Computed values

Q: What does DFT (PBE) give for Sn3Ag4Se5 in R-3m?
A: The volume is 25.0 Å³ per atom.

Q: What does r2SCAN meta-GGA give for Pb5Mg4La4 in I4/mmm?
A: The density is 6.88 g/cm³, the cohesive energy is 3.38 eV/atom and the states at Fermi level is 0.24 per eV per atom.

Task: estimate the r2SCAN meta-GGA result for Pt2LaSi2 in P4/nmm (no spin).
Answer: volume 18.3 Å³ per atom

Q: What does r2SCAN meta-GGA give for ZnRh2Ti in Fm-3m?
A: The net magnetic moment is 0.00 μB per atom.

Task: estimate the r2SCANh result for TaLuO4 in Pnc2.
Answer: volume 12.4 Å³ per atom
As measured, TaLuO4 (P2/c) has a volume of 11.92 Å³/atom (diffraction).

Task: estimate the r2SCAN+D4 result for Si2Te3I2 in C2/m.
Answer: net magnetic moment 0.00 μB per atom

Q: What does PBE0 give for AuSrF in P4/nmm?
A: The formation energy is -2.29 eV per atom.

Task: estimate the r2SCAN+U result for V2MnO5 in Cmcm.
Answer: density 4.30 g/cm³